zincblende boron arsenide was studied in HSE06@PBE, where its theoretical min. direct gap equals 4.090 eV. When it is measured, the smallest direct gap is 4.12 eV (zinc blende, 300 K, spectroscopic ellipsometry).

intermetallic Nb<sub>6</sub>ZnBi<sub>2</sub> (P-62m) was studied in DFT (r2SCAN), where its incompressibility equals 137 GPa.

Zr3Ru3Si2Ge (P-62c) was studied in DFT-PBEsol, where its V/N equals 15.8 Å³/atom.

intermetallic ZrPd<sub>5</sub>Ga (P4/mmm) was studied in hybrid DFT (HSE06), where its density of states within about 0.2 eV of the Fermi energy equals 0.144 states/eV per atom, its shear modulus (VRH average) equals 64.54 GPa, its Young's modulus (Voigt–Reuss–Hill average) equals 171.1 GPa, its c<sub>11</sub> equals 226.5 GPa, its c<sub>12</sub> equals 126.3 GPa and its c<sub>13</sub> equals 136.0 GPa.

Within MACE-MPA-0+D3(BJ) (machine-learned potential), ScCuP<sub>2</sub>Se<sub>6</sub> (P-31c) is found to have a V/N of 22.2 Å³/atom.

NbVO5 (P4/nmm) was studied in PET-OMAD-S (machine-learned potential), where its c<sub>44</sub> equals 35.13 GPa, its Poisson's ratio from the Hill-averaged bulk and shear moduli equals 0.278, its longitudinal wave velocity of the polycrystalline aggregate equals 5.986 km s⁻¹, its S-wave velocity of the polycrystalline material equals 3.317 km s⁻¹ and its θ<sub>D</sub>^el equals 463.3 K.

copper gallium aluminum oxide (Cu<sub>2</sub>GaAlO<sub>4</sub>) (P-3m1) was studied in PBE0, where its theoretical E<sub>gap</sub> equals 3.21 eV. In the lab, CuAl0.5Ga0.5O2 (alloy, R-3m) shows a band gap of 2.84 eV (optical absorption).

Within hybrid DFT (HSE06), tin disulfide (Fd-3m) (at 2 gigapascals) is found to have a V/N of 22.6 Å³/atom.

Within HSE06+D3, ZrAs2O6F2 (P-3m1) (-1.2% uniaxial strain along [0001]) is found to have a theoretical min. direct gap of 5.861 eV, a strain energy of 0.290 meV atom⁻¹ and an axial stress under uniaxial loading (tensile positive) of -0.124 GPa.

Within GW (G₀W₀@HSE06), Pb<sub>5</sub>S<sub>2</sub>Se<sub>2</sub>Te (C2/m) (-2.25% [010] uniaxial strain, lateral dimensions fixed) is found to have a theoretical E<sub>gap</sub> of 0.73 eV.

Within DFT (r2SCAN), lanthanum nickel germanide (LaNi<sub>2</sub>Ge) (Cmcm) ((001)-plane biaxial strain: +1.6%) is found to have a unit-cell parameter a of 4.147 angstrom, a b-axis length of 17.63 angstrom, a c of 3.974 angstrom, a D<sub>calc</sub> of 7.521 g/cm3, a mean nearest-neighbour distance of 2.555 angstrom and a minimum first-shell distance around Ge of 2.365 angstrom.

Within DFT (r2SCAN), zinc aluminum tin nitride (ZnAl<sub>2</sub>SnN<sub>4</sub>) (Pm) ((001)-plane biaxial strain: +2%) is found to have a strain energy of 10.24 meV atom⁻¹ and an average in-plane normal stress (+ tensile, − compressive) of 6.932 GPa.

Within DFT (r2SCAN), Zr<sub>2</sub>V<sub>2</sub>CN<sub>3</sub> (Cmmm) is found to have an E<sub>form</sub> of -1.33 eV/atom.

Within LDA (VWN), potassium iridium selenide (KIrSe<sub>2</sub>) (R-3m) is found to have a hole effective mass (harmonic mean over directions) of 0.828 m_0.

cadmium mercury zinc telluride (Cd<sub>2</sub>HgZnTe<sub>4</sub>) (Cm) (shear strain of +1.5% between the [001] and [010] directions) was studied in PET-MAD-S 1.6 (machine-learned potential), where its strain energy equals 0.310 meV atom⁻¹ and its τ equals 0.223 GPa.

LuOBiS<sub>2</sub> (P4/nmm) was studied in rev-vdW-DF2, where its D<sub>calc</sub> equals 7.353 g/cm3, its mean nearest-neighbour distance equals 2.460 angstrom, its unit-cell parameter a equals 3.868 angstrom, its c equals 14.01 angstrom and its ⟨d⟩ from the Lu site to its 4 NNs equals 2.218 angstrom.

Within DFT (r2SCAN), Cd<sub>3</sub>ZnS<sub>3</sub>Se (Amm2) is found to have a hole effective mass (harmonic mean over directions) of 0.352 m_0 and an optical transition energy (median) of 6.017 eV.

PtCu2Al4 (C2/m) was studied in PET-OMat-S (machine-learned potential), where its V/N equals 14.4 Å³/atom.

Within DFT (r2SCAN), hafnium rhodium boride (HfRh<sub>3</sub>B) (Pm-3m) is found to have a D<sub>calc</sub> of 12.03 g/cm3, a mean nearest-neighbour distance of 2.218 angstrom, a unit-cell parameter a of 4.096 angstrom and a ⟨d⟩ from the Hf site to its 12 NNs of 2.896 angstrom.

Within DFT (r2SCAN), intermetallic La<sub>4</sub>Pd<sub>3</sub>Rh (P-1) ((001)-plane biaxial strain: +1%) is found to have a unit-cell parameter a of 7.532 angstrom, a b-axis length of 7.548 angstrom, a c of 7.888 angstrom, a D<sub>calc</sub> of 8.016 g/cm3, a mean nearest-neighbour distance of 2.980 angstrom and a minimum first-shell distance around La of 2.943 angstrom.

K<sub>9</sub>NTe<sub>3</sub> (Pm-3m) was studied in DFT-PBEsol, where its E<sub>form</sub> equals -0.56 eV/atom.

Within PET-OMat-S (machine-learned potential), intermetallic NbRh (P4/mmm) is found to have an E<sub>form</sub> of -0.39 eV/atom.

Within hybrid DFT (HSE06), Ca2Al2O5 (Immm) is found to have a V/N of 17.6 Å³/atom.

Within DFT (r2SCAN), arsenic monosulfide (P6<sub>3</sub>mc) (remark: doubtful: it includes the strain energy of another functional's geometry) is found to have a structural energy difference relative to the C2/c form of 612.5 meV atom⁻¹.

Within DFT (LDA), K2NiF4-type calcium orthogermanate ((100)-plane biaxial strain: +1.5%) is found to have a hole effective mass (harmonic mean over directions) of 1.246 m_0.

Within hybrid DFT (HSE06), Co3Zn2B2 (Cmmm) (spins ferromagnetic) (remark: doubtful: the cell isn't fully relaxed) is found to have a theoretical E<sub>gap</sub> of 0.00 eV.

Ni7Sn (Fm-3m) was studied in GAM, where its density of states within about 0.2 eV of the Fermi energy equals 1.415 states/eV per atom, its spin polarisation near the Fermi level equals -70.04 % and its maximum spin magnetic moment on a single atom equals 0.735 μ_B.

rubidium potassium gold antimonide (Rb<sub>3</sub>K<sub>2</sub>AuSb<sub>2</sub>) (R-3m) was studied in evGW0@r2SCAN, where its theoretical min. direct gap equals 2.230 eV.

intermetallic Nb<sub>3</sub>Fe<sub>2</sub>Cu (P4/mmm) (using the Hf<sub>3</sub>Fe<sub>2</sub>Cu cell parameters) was studied in DFT-PBEsol, where its total magnetic moment per atom equals 0.33 μ_B/atom.

NbWS3Se (R3m) was studied in r2SCAN+D3(BJ) (remark: doubtful: it includes the strain energy of another functional's geometry), where its E<sub>form</sub> equals -1.02 eV/atom.

Zn<sub>2</sub>Cd<sub>3</sub>S<sub>3</sub>Se<sub>2</sub> (R3m) was studied in DFT-PBEsol, where its conduction-band effective mass equals 0.09 m_0.

Hg<sub>3</sub>HfSe<sub>2</sub>Br<sub>6</sub> (P2<sub>1</sub>/c) was studied in DFT (r2SCAN), where its hole effective mass (harmonic mean over directions) equals 1.663 m_0.